With DFT-r2SCAN, we obtain for TaSn2 in P6222 an energy of formation of 0.13 eV/atom.

Calculations on HfSnS2Te2 in P-3m1 with r²SCAN-L yield a density of states within about 0.2 eV of the Fermi level of 0.176 states/eV per atom.

With DFT-r2SCAN, we obtain for Fe3Pt12Al in P4/mmm (+1.5% biaxial strain in the (001) plane) a net moment of 0.33 μB/atom.

Calculations on CB4Cl6O in R3m (pressurized to 4 GPa) with r²SCAN+D3(BJ) yield a volume of 17.5 Å³/atom. In experiments on CB4Cl6O (R3m) at ambient pressure, the volume is 22.69 Å³/atom (292 K, diffraction).

With PET-OMat-S (machine-learned potential), we obtain for CrRh in Pmma a lowest optical phonon at the zone centre (negative if imaginary) of 79.67 cm⁻¹.

With MACE-MPA-0 (machine-learned potential), we obtain for Mg2AlBiO6 in R3 a shear modulus (Hill average) of 84.33 GPa, a Young's modulus (Hill average) of 215.7 GPa, an elastic constant C11 of 289.5 GPa, an elastic constant C12 of 114.2 GPa, an elastic constant C13 of 97.68 GPa and an elastic constant C33 of 268.4 GPa.

Calculations on FeCo4Ni2 in R3m (-1.5% (0001) biaxial strain) with PBEsol+DMFT yield a largest lasting moment of a d shell in the paramagnet of 1.139 μB, a largest instantaneous moment of a d shell of 2.122 μB and a mass enhancement of the quasiparticles of 2.096.

With DFT-HSE06, we obtain for Cd4OS3 in Pmn21 (under uniaxial strain of -3% in the [100] direction) a calculated band gap of 1.69 eV.